Simulation summary

According to r²SCAN+rVV10, Cs2NaInP2 [Ibam, No. 72] has an energy above hull of 0.0 meV/atom, a cohesive energy of 2.69 eV/atom and a density of 4.21 g/cm³. According to r2SCAN, Pd6Au2B [Fm-3m, No. 225] has an electrons per atom (filled shells, Pd 4d) of 9.3, a band centre from the Fermi level (filled shells, Pd 4d) of -2.61 eV, an electrons per atom (filled shells, Au 5d) of 9.7, a band centre from the Fermi level (filled shells, Au 5d) of -3.84 eV, an electrons per atom (filled shells, B 2p) of 2.2 and a band centre from the Fermi level (filled shells, B 2p) of -5.22 eV. At the r²SCAN+rVV10 level, AuI3 [P-1] shows an electron density of states mass of 2.2 m_e, an effective density of conduction states at 300 K of 8.1e+19 per cm³, a distance to the next conduction band of 0.54 eV, a hole mass of 0.45 m_e, a hole density of states mass of 2.2 m_e and an effective density of valence states at 300 K of 8.4e+19 per cm³. At the r2SCAN level, CaIrO3 [R-3c, No. 167] shows a mean spins with what they induce (Ir) of 0.99 μB. According to r²SCAN + SOC, Ac2SiCl2 [P-3m1, No. 164] has a valence spin splitting of 0.00 meV, a valence spin splitting coefficient α of 0.00 eV Å, a conduction spin splitting of 0.00 meV and a conduction spin splitting coefficient α of 0.00 eV Å. According to r2SCAN, Ti2NiRh5 [Pbam, No. 55] has a reflectance (450 nm) of 72 %, a reflectance (550 nm) of 63 %, a reflectance (633 nm) of 65 % and a reflectance (650 nm) of 65 %. According to r2SCAN, NbRh [P4/mmm, No. 123] has a bulk modulus of 237 GPa. According to HSE06, ZrS2 [C2/m] has a computed least direct gap of 1.94 eV and a computed band gap with spin-orbit coupling of 1.78 eV. When ZrS2 (1T, P-3m1) is measured, the band gap is 1.68 eV. According to r2SCAN, Cr2MnAuN [Pmm2, No. 25] has a resistivity times mean free path along worst axis of 35.2 ×10⁻¹⁶ Ω m². At the r2SCAN level, Mg7PdIn2 [C2/c] shows a mean Bader basin volume (Mg) of 9.2 Å³, a mean Bader basin volume (Pd) of 54.7 Å³ and a mean Bader basin volume (In) of 48.7 Å³. At the r2SCAN level, Fe6AlSi [P4/mmm, No. 123] shows a volume of 12 Å³ per atom. According to r2SCAN, ZrIr2Cu [P4/mmm, No. 123] has a bulk modulus of 235 GPa. According to r2SCAN, Zn2SiO4-V has a volume of 10 Å³ per atom. Experiment gives it a volume of 9.90 Å³/atom (diffraction). At the r2SCAN level, Co4Ir [I4/m, No. 87] (remark: metallic, and in good metals electrons carry most of the heat) shows a bulk over shear modulus of 2.14, a longitudinal sound speed of 5.42 km/s, a transverse sound speed of 2.91 km/s, a mean sound speed of 3.25 km/s, a Debye temperature of 425 K and a minimum lattice thermal conductivity of 1.2 W/(m K). According to r2SCAN, Mg6IrAg3 [P21/m, No. 11] has an electrons per atom (filled shells, Ir 5d) of 8.8, a band centre from the Fermi level (filled shells, Ir 5d) of -2.19 eV, an electrons per atom (filled shells, Ag 4d) of 9.9 and a band centre from the Fermi level (filled shells, Ag 4d) of -5.39 eV. At the r2SCAN level, Zr3Co2Ga4 [C2/m, No. 12] shows a states at the Fermi level of 0.44 per eV per atom. At the r2SCAN level, WPt9Cu2 [P4/mmm] shows an electrons per atom (filled shells, W 5d) of 4.8, a band centre from the Fermi level (filled shells, W 5d) of -4.01 eV, an electrons per atom (filled shells, Pt 5d) of 8.9, a band centre from the Fermi level (filled shells, Pt 5d) of -3.66 eV, an electrons per atom (filled shells, Cu 3d) of 9.8 and a band centre from the Fermi level (filled shells, Cu 3d) of -2.10 eV. According to r2SCAN, SrPdGaSn [R3m, No. 160] has a shear modulus of 27.7 GPa, a Young's modulus of 72.0 GPa, a Poisson ratio of 0.30, a density of 6.39 g/cm³, a hydrostatic bulk modulus of 58.4 GPa and a universal anisotropy index of 0.23. At the r2SCAN level, CaCd2ZnO4 [P2/m, No. 10] shows a hole mass (at 13° from [10−1]) of 0.91 m_e, a hole mass (along b) of 1.2 m_e and a hole mass (at 14° from [101]) of 1.2 m_e. According to r2SCAN, Y6Mg23Sb [Fm-3m, No. 225] (remark: metallic, and in good metals electrons carry most of the heat) has a bulk over shear modulus of 2.12, a longitudinal sound speed of 5.16 km/s, a transverse sound speed of 2.77 km/s, a mean sound speed of 3.10 km/s, a Debye temperature of 317 K and a minimum lattice thermal conductivity of 0.70 W/(m K). At the HSE06 level, Na2ZnCoF6 [P21/c, No. 14] shows a computed band gap of 5.0 eV. According to r2SCAN, HfVCAs [P-3m1, No. 164] has an electrons per atom (filled shells, Hf 5d) of 3.0, an electrons per atom (filled shells, V 3d) of 3.9, a band centre from the Fermi level (filled shells, V 3d) of -2.74 eV, an electrons per atom (filled shells, C 2p) of 3.3, a band centre from the Fermi level (filled shells, C 2p) of -4.06 eV and an electrons per atom (filled shells, As 4s) of 1.6. At the r2SCAN level, SrZr2N3 [Immm, No. 71] shows a field gradient Vzz (Sr) of 3.92 ×10²¹ V/m², a field gradient's asymmetry (Sr) of 0.63, a quadrupole coupling size (Sr) of 28.9 MHz, a highest NQR line (Sr) of 4.66 MHz, a field gradient Vzz (Zr) of 5.04 ×10²¹ V/m² and a field gradient's asymmetry (Zr) of 0.04. According to r2SCAN, BaCuZn2F8 [P-1, No. 2] has an electron mass (at 10° from the normal to the ac plane) of 22 m_e and an electron mass (at 5° from the normal to the ab plane) of 42 m_e.